When rhombohedral AlInGa2O6 [R3] (at the lattice parameters of ScInGa2O6) is calculated with PBE, the calculated E_g (direct) is 2.298 eV.
When orthorhombic PbCd2SeTe2 [Imm2] is calculated with HSE06@PBE, the calculated E_g (direct) is 1.613 eV.
We ran PBE+D3 on Zn6S4TeSe [R3] and found that its calculated E_g (direct) is 1.573 eV.
Measurements on CdSe (P63mc) find a band gap of 1.75 eV (n-type). When wurtzite CdSe (+2.4% isotropic strain within the (0001) plane) is calculated with HSE06, the calculated E_g (direct) is 1.063 eV.
We ran RPBE on a two-dimensional structure of ScInS3 and found that its calculated E_g (direct) is 1.202 eV.
When monoclinic In4Te2SeS [Cm] (-2.25% isotropic strain within the (100) plane) is calculated with r2SCAN, the calculated E_g (direct) is 0.750 eV.
When GeSn2ZnO4 [P4/nmm] is calculated with HSE06@PBE, the calculated E_g (direct) is 1.686 eV.
When Al0.4Ga0.6N (alloy, wurtzite, P63mc) is measured, the band gap is 4.22 eV (film, 295 K, optical transmission). We ran PBE+D3+SOC on orthorhombic Ga3Al2N5 [Imm2] and found that its calculated E_g (direct) is 2.743 eV.
We ran GW (G0W0 from PBE) on cubic perovskite CsPbBr3 (ε = +3% along [110], all other strain components zero) and found that its calculated E_g (direct) is 2.429 eV.
When CuBiF4 [R-3m] (at 10 GPa) is calculated with HSE03, the calculated E_g (direct) is 2.441 eV.
When SiGe5N8 [Pm] (-3% biaxial strain in the (010) plane, other dimensions held) is calculated with PBEsol, the calculated E_g (direct) is 3.108 eV.
We ran HSE06 on rhombohedral ScInGa2O6 [R3] and found that its calculated E_g (direct) is 4.675 eV.
We ran revPBE on RbAuC2N2 [R-3] (-0.8% biaxial strain in the (0001) plane) and found that its calculated E_g (direct) is 3.662 eV.
We ran GW (G0W0 from PBE) on half-Heusler TiNiSn and found that its calculated E_g (direct) is 1.674 eV.
We ran r2SCAN on tetragonal BaMoS4 [I41/a] (under uniaxial strain of -2% in the [001] direction) and found that its calculated E_g (direct) is 1.386 eV.
When SrTe (Fm-3m) is measured, the smallest direct gap is 3.6 eV (optical spectroscopy). When rock-salt SrTe [Fm-3m] is calculated with GW (G0W0 from PBEsol), the calculated E_g (direct) is 3.513 eV.
We ran AM05 on tetragonal SnSrTi2O6 [P4/mmm] and found that its calculated E_g (direct) is 1.069 eV.
In the lab, C (diamond, Fd-3m) shows a smallest direct gap of 7.3 eV. We ran PBE0 on BC8 C and found that its calculated E_g (direct) is 4.519 eV.
When hexagonal InAlO3 [P63/mmc] (+1% isotropic strain within the (10-10) plane) is calculated with HSE06@PBE, the calculated E_g (direct) is 3.987 eV.
When SnSi5Ge6 [Pmm2] (-0.75% uniaxial strain along [010]) is calculated with LDA, the calculated E_g (direct) is 0.274 eV.
In experiments on unstrained TiO2 (anatase, I41/amd), the smallest direct gap is 3.98 eV (experiment quoted from earlier work). We ran GFN1-xTB (tight binding) on TiO2(B) (under uniaxial strain of +2.4% in the [001] direction) and found that its calculated E_g (direct) is 2.142 eV.
In experiments on Si3N4 (P31c), the optical gap is 5.6 eV (powder, diffuse reflectance edge). We ran optB88-vdW on alpha-Si3N4 and found that its calculated E_g (direct) is 4.785 eV.
We ran HSE06@PBE on a two-dimensional structure of ZnSnBr6 and found that its calculated E_g (direct) is 3.244 eV.
When orthorhombic SnSi3O8 [Immm] (+1.5% isotropic strain within the (010) plane) is calculated with PBE+D3, the calculated E_g (direct) is 3.092 eV.